Computed values

Formula & Symmetry & Case & Functional & Remark & Result & observed \\
\hline
B2 CoTi & Pm-3m, no. 221 & - & AM05 & - & μ_spin(Ti) 0.00 μ_B; μ_spin(Co) 0.00 μ_B & - \\
beta-gallium oxide & - & - & DFT-PBEsol & - & bulk modulus B 169 GPa & bulk modulus 202 GPa (β) \\
Heusler SnHfRu2 & - & - & HSE06+D3 & - & calculated direct band gap 0.42 eV & - \\
half-Heusler NiDySb & - & geometry optimized with r2SCAN & B3LYP & 4f levels left out & calculated E_gap 0.91 eV & band gap 0.13 eV (quoted experiment) \\
D022 niobium trialuminide & I4/mmm, no. 139 & - & optB86b-vdW & - & unit-cell parameter a 3.840 Å; c-axis length 8.609 Å & a = 3.845, c = 8.601 Å (D0_22) \\
mercury telluride (HgTe) & F-43m, no. 216 & - & DFT (LDA) & - & elastic modulus C33 58.6 GPa; elastic modulus C44 22.6 GPa; elastic modulus C66 22.6 GPa & C44 21.1 GPa (zinc blende, 300 K) \\
chalcopyrite copper aluminum ditelluride & - & - & r²SCAN0 & - & formation energy -0.58 eV/atom & - \\
rutile manganese(II) fluoride & - & - & AM05 & - & modulus of elasticity in shear (isotropic) 28.1 GPa; orientation-averaged Young's modulus 76.1 GPa; isotropic Poisson ratio ν 0.355; elastic modulus C11 101 GPa; elastic modulus C12 77.8 GPa; elastic modulus C13 71.7 GPa & shear modulus 30.8 GPa (rutile, 298 K, Hill average from single-crystal elastic constants, ultrasonic pulse), Poisson's ratio 0.349 (rutile, 293 K, Hill average of single-crystal constants, pulse ultrasonic), C11 101.9 GPa (295 K, average of earlier room-temperature measurements), C12 81.6 GPa (rutile, single crystal, ultrasonic light diffraction), C13 71 GPa (rutile, single crystal, resonance frequency) \\